At the PBEsol+D3(BJ) level, Ag2ZnSnS4 (space group I-42m) shows a formation enthalpy of -0.47 eV per atom.
At the HSE06 level, D019 WCo3 (-3% [0001] uniaxial strain, lateral dimensions fixed) shows a net magnetization of 0.61 μB/atom.
At the PBEsol level, TiRu3 (space group #194) shows a bulk modulus K of 275 GPa.
According to r2SCAN+D3(BJ)-ATM, PtPdSe4 (space group C2/m) (+1.5% biaxial strain in the (100) plane) has a N(E) within ~0.2 eV of E_F of 0.310 states/eV per atom, a ΔE vs. the undeformed cell of 4.726 meV per atom and a half-trace of the in-plane stress tensor (compression negative) of 2.429 GPa.
At the r2SCAN level, BaZn3 (space group #123) shows a N(E) within ~0.2 eV of E_F of 0.545 states/eV per atom, a ħω_p (directional average) of 5.827 eV, a Drude plasma frequency for light polarized in the basal plane of 6.593 eV, a free-carrier plasma energy in the c direction of 3.864 eV, a ⟨ρλ⟩ (orientational average) of 12.09 10⁻¹⁶ Ω m² and an in-plane ρ_0 × λ (⊥ c) of 9.709 10⁻¹⁶ Ω m².
At the SevenNet-0 (machine-learned potential) level, CoPt8 (space group #139) ((001) biaxial strain, ε = +0.75%) shows a lowest optical phonon frequency at Γ (imaginary shown as negative) of 43.72 cm^-1.
At the TASK level, antifluorite K2O (space group Fm-3m) shows a theoretical min. direct gap of 4.877 eV.
According to r2SCAN, ZnCd3S2Te2 (space group Fmm2) has a lowest optical phonon frequency at Γ (imaginary shown as negative) of 46.31 cm^-1.
At the DD-r2SCANH level, zinc-blende AlP (uniaxially strained by -1% along [110]) shows a theoretical VBM–CBM gap of 2.43 eV. In experiments on unstrained AlP (F-43m), the band gap is 2.43 eV.
According to rMS-RPBEl, LiAgCu (space group #156) has a formation enthalpy of 0.02 eV per atom.
At the HSE12 level, Cu2ZrAs2 (space group #164) shows a N(E) within ~0.2 eV of E_F of 0.092 states/eV per atom.
At the HSE06 level, PbGe2Si5 (space group #8) shows a volume of 22.7 Å^3/atom.
According to PBEsol, FeRhCu4 (space group Amm2) has a longitudinal sound speed in the polycrystalline material of 5.225 km/s, a transverse elastic wave velocity in the polycrystal of 2.467 km/s and a Debye temperature Θ_D from the average sound velocity of 362.5 K.
According to SevenNet-0 (machine-learned potential), Sc4Au6CuPd (space group I4mm) (remark: without LO-TO splitting) has a highest Γ-point phonon frequency of 193 cm^-1.
At the PBEsol level, La4In2O (space group #139) shows a N(E) within ~0.2 eV of E_F of 0.871 states/eV per atom, an isotropic shear modulus μ (Hill approximation) of 17.60 GPa, a Young's modulus (Voigt–Reuss–Hill average) of 47.85 GPa, an elastic stiffness constant C11 of 108.9 GPa, an elastic stiffness constant C12 of 38.45 GPa and an elastic stiffness constant C13 of 40.67 GPa.
At the PBEsol level, Cu2HgBrCl2I (space group #1) (+1.6% (001) biaxial strain, out-of-plane dimension fixed) shows a theoretical min. direct gap of 0.271 eV.
At the HSE06 level, CsRbGeBr3Cl (space group #107) shows a highest Gamma-point phonon wavenumber of the calculated cell of 161.1 cm^-1.
At the SevenNet-l3i5 (machine-learned potential) level, kesterite-type Cu2ZnSnS4 shows a volume of 20.4 Å^3/atom. Measurements on it find a volume of 20.02 Å³/atom (293 K, diffraction).
According to B1WC, KTlSe3 (space group #36) has a volume of 28.6 Å^3/atom.
According to DD-PBE0, NaCuSe (space group #63) (P = 2 GPa) has a theoretical min. direct gap of 3.167 eV.
According to LDA, WCu (space group P63/mmc) (on the lattice of NbCu) has a N(E) within ~0.2 eV of E_F of 1.332 states/eV per atom and a ⟨v_F⟩ of 2.519 10⁵ m/s.
At the PET-MAD-S 1.6 (machine-learned potential) level, CdAt2 (space group #122) shows a formation enthalpy of -0.72 eV per atom.
At the GAM level, Mg3Pt6CoNi2 (space group #12) (remark: doubtful: it relaxed to a cell whose proportions differ from the given one's by over 8%) shows a formation enthalpy of -0.33 eV per atom.
According to r2SCAN, NaO3At (space group #161) has a m_h* (harmonic average over directions) of 0.252 m0 and a highest Gamma-point phonon wavenumber of the calculated cell of 709.0 cm^-1.